Calculated properties

| Compound | System | Theory | Remark | Lattice constant a [Å] | measured |
|---|---|---|---|---|---|
| ε-Bi2O3 | +1.5% biaxial strain parallel to (100) | r2SCAN meta-GGA | doubtful: two programs disagree under PBEsol | 5.029 | Bi2O3 (Pccn): a = 4.955, b = 12.73, c = 5.585 Å (293 K, diffraction, on the paper's own axes) |